Calculations on Rb2AuAs (rubidium gold arsenide) [Cmcm] with DFT (PBEsol) (remark: doubtful) yield a static permittivity of 12.7.
With DFT (PBEsol), we obtain for Au2Na2O4PbSn [C2] (remark: doubtful) a static permittivity of 19.2.
Calculations on Cs2LiScCl6 [Fm-3m] (at 1 GPa) with DFT (PBEsol) yield a static permittivity of 9.7.
Calculations on KLi2SbSeS3 [Cm] with DFT (r2SCAN) yield a static permittivity of 7.6.
With AM05, we obtain for F3HNa4 [Pm-3m] a static permittivity of 6.3.
With DFT (r2SCAN), we obtain for spinel CdAl2O4 [Fd-3m] (+4.5% shear strain between [110] and [001]) a static permittivity of 9.3.
Calculations on Ti2Pt2TlSb [I-42d] with DFT (PBEsol) (remark: doubtful) yield a static permittivity of 27.7.
With DFT (PBEsol), we obtain for SrGeF6 (strontium hexafluorogermanate) [Fm-3m] (under biaxial strain of +2.4% in the (111) plane, other dimensions fixed) a static permittivity of 5.1.
Calculations on MgLu2GeO6 [R3] (+2.4% biaxial strain in the (0001) plane) with DFT (r2SCAN) yield a static permittivity of 15.3.
Calculations on HgGaAlTeSe3 [P1] with DFT (r2SCAN) yield a static permittivity of 12.2.
Calculations on MgN3O6Rb [R3] with DFT (PBEsol) yield a static permittivity of 7.1.
Calculations on CaCdOS [P63mc] (cell parameters taken from CaCdOSe) with SG4 yield a static permittivity of 13.6.
With DFT (r2SCAN), we obtain for Cu2ZnHfS4 (copper zinc hafnium sulfide) [I-42m] ((001)-plane biaxial strain: +1.6%) a static permittivity of 10.2.
With DFT (r2SCAN), we obtain for LiSc2TaO6 [P21/c] a static permittivity of 70.2.
Calculations on Zn2SiO4 (zinc silicate) [I-42m] with DFT (PBEsol) yield a static permittivity of 6.9. As measured, Zn2SiO4 (willemite, R-3) has a static permittivity of 6.6 (ceramic, at microwave frequency).
Calculations on R-niobium pentoxide (-2% strain applied along the [010] axis) with DFT (PBEsol) yield a static permittivity of 21.4. Experimentally, unstrained Nb2O5 (amorphous) has a static permittivity of 40.
With DFT (PBEsol), we obtain for Ca2SnTe3 (calcium tin telluride) [Immm] (remark: doubtful) a static permittivity of 39.1.
With DFT (PBEsol), we obtain for Bi2O8SSb4 [P-1] a static permittivity of 36.8.
With DFT (r2SCAN), we obtain for In4HfO8 (indium hafnium oxide) [C2/m] a static permittivity of 12.7.
With DFT (r2SCAN), we obtain for Mg3V2O8 (magnesium orthovanadate) [Cmce] ((001)-plane biaxial strain: +1%) a static permittivity of 9.3. Experimentally, unstrained Mg3V2O8 (Cmce) has a static permittivity of 9.4 (ceramic, microwave frequency).
Calculations on Cd3MgS3Se [Cm] with DFT (r2SCAN) yield a static permittivity of 8.4.
With DFT (PBEsol), we obtain for SrHfO3 (strontium hafnate) [R-3] a static permittivity of 13.2. When SrHfO3 (orthorhombic perovskite, Pnma) is measured, the static permittivity is 26.2 (300 K, parallel-plate capacitance).
Calculations on AlGaMgSSeTe2 [P1] ((010)-plane biaxial strain: +0.5%) with DFT (r2SCAN) yield a static permittivity of 8.9.
Calculations on AlH3Na3Sb3Sc2 [R3] with DFT (r2SCAN) (remark: doubtful) yield a static permittivity of 20.3.